First-principles data

Pt2AgAu [P2/m], +2% biaxial strain in the (001) plane; r2SCAN; distance from silver to the furthest atom in its first coordination sphere: 2.862 angstrom; relative change in the (001) interplanar spacing: -2.008 %
GaCuSi$_{2}$O$_{6}$ [R32]; HSEsol; calculated electronic band gap: 1.8 eV
Cu3Zn [P4/mmm]; PBEsol; in-plane ρ$_{0}$ × λ (⊥ c): 6.887 10⁻¹⁶ Ω m²; ρ$_{0λ}$ along c: 7.548 10⁻¹⁶ Ω m²
Pt$_{2}$PdFe [P4/mmm]; PBEsol+DMFT; max. long-lived d moment (PM state): 2.932 μ_B; largest unscreened (instantaneous) d-shell local moment: 3.064 μ_B
TiPtAuCu [I-4m2]; PET-MAD-S 1.6 (machine-learned potential); bulk elastic modulus: 171 GPa
ellisite (Tl$_{3}$AsS$_{3}$) [R3m], lattice parameters set to Tl$_{3}$SbS$_{3}$ values; HSE06; calculated electronic band gap: 1.9 eV
B27-TiB; r2SCAN; DOS near E$_{F}$ (about ±0.4 eV): 0.491 states/eV per atom; isotropic shear modulus μ (Hill approximation): 201.0 GPa; Young's modulus E in the Hill approximation: 459.7 GPa; Hill-averaged Poisson ratio: 0.143; longitudinal wave speed c$_{L}$ in a polycrystal: 10.26 km/s; polycrystalline shear wave velocity: 6.622 km/s; vs expt.: Young's modulus = 371 GPa
Hf$_{2}$NSe [R3m]; HSE06; volume per atom: 15 Å3/atom
ordered CuS$_{0.25}$Se$_{0.25}$Te$_{0.5}$ [P3m1], +2% biaxial strain parallel to (10$\bar{1}$0); r2SCAN; volume per atom: 22 Å3/atom
NbZrSiC [P6$_{3}$mc]; MACE-MPA-0 (machine-learned potential); formation energy per atom: -0.7 eV per atom
Cd$_{4}$Mg$_{2}$Se$_{5}$Te [P3m1]; PET-OMat-S (machine-learned potential); elastic stiffness constant C$_{44}$: 13.05 GPa; Hill-averaged Poisson ratio: 0.342; longitudinal wave speed c$_{L}$ in a polycrystal: 3.656 km/s; polycrystalline shear wave velocity: 1.791 km/s; elastic-constant Debye temperature T$_{D}$: 192.8 K
Ga$_{2}$Ru [P4/mmm]; PET-OMat-S (machine-learned potential); formation energy per atom: -0.3 eV per atom; vs expt.: Ga2Ru (Fddd): formation enthalpy = -123 kJ/mol (powder, high-temperature direct synthesis calorimetry)
CsAgMgTe2 [I-4m2], -1.5% uniaxial strain along [100]; PBEsol; E(ε) − E(0): 1.055 meV/atom; uniaxial stress σ (positive in tension): -0.692 GPa
HfSrO$_{3}$ [R$\bar{3}$]; LDA (remark: doubtful: it includes the strain energy of another functional's geometry); formation energy per atom: -3.7 eV per atom; vs expt.: HfSrO3 (Pnma): formation enthalpy = -1784 kJ/mol (298 K, Kubaschewski's thermochemical tables)
SiBiSe$_{3}$ [P$\bar{3}$1m]; optB88-vdW; volume per atom: 29 Å3/atom
3R-WS$_{2}$, -2.4% [1$\bar{1}$00] uniaxial strain, lateral dimensions fixed; optB88-vdW; lowest zone-center optical phonon frequency (negative if imaginary): 290.9 cm⁻¹
Pb$_{2}$ScLiO$_{6}$ [R3]; HSE06; calculated electronic band gap: 2.3 eV
WV$_{4}$Ta [F$\bar{4}$3m]; HSE06; bulk elastic modulus: 248 GPa
Mg2STe [P3m1]; HSE06 (remark: doubtful: it includes the strain energy of another functional's geometry); formation energy per atom: -1.2 eV per atom
MoHfN [P4/nmm]; OFR2; volume per atom: 13 Å3/atom
GaCu$_{2}$BTe$_{3}$Se [P1]; HSE06; calculated electronic band gap: 1.6 eV
InZrSc$_{2}$ [P4/mmm], -2% biaxial strain parallel to (001); PBEsol; lowest zone-center optical phonon frequency (negative if imaginary): 104.4 cm⁻¹
Y3ZnHgIn [I4/mmm]; HSE12s; calculated electronic band gap: 0.0 eV
SnHf$_{2}$S$_{5}$Se [P3m1]; SevenNet-0+D3(BJ) (machine-learned potential); volume per atom: 22 Å3/atom
ordered MgInI$_{1.5}$Br$_{0.5}$Cl [Fmmm]; HSE06; average distance from I to its 2 nearest neighbors: 2.950 angstrom
B20 RuSi, uniaxial strain ∥ [001]: -3%; CHGNet 0.3.0 (machine-learned potential); E(ε) − E(0): -7.777 meV/atom; uniaxial stress σ (positive in tension): -0.700 GPa
rock-salt TiC [Fm-3m], -1% uniaxial strain along [111]; HISS; lowest zone-center optical phonon frequency (negative if imaginary): 527.5 cm⁻¹
Pb$_{4}$GeS$_{4}$Se [R3m], lattice parameters set to Pb$_{4}$SnS$_{4}$Se values; r2SCAN (remark: without LO-TO splitting); top zone-centre optical mode: 232 cm⁻¹
Pb$_{3}$ZnTe$_{4}$ [P$\bar{4}$3m]; r2SCAN; volume per atom: 43 Å3/atom
ZnSr$_{4}$O$_{5}$ [I4]; PBEsol; calculated direct band gap: 2.672 eV
Zr$_{3}$S$_{2}$Se$_{4}$ [R3], pressure: 0.5 GPa; HSE06+D3; volume per atom: 25 Å3/atom
GaAlPBi [Pmm2]; PBEsol; lowest zone-center optical phonon frequency (negative if imaginary): 54.26 cm⁻¹; mean phonon thermal conductivity κ$_{ph}$ at a temperature of 300 K: 11.39 W m-1 K-1; average lattice thermal conductivity of the isotopically pure crystal at 300 K: 11.45 W m-1 K-1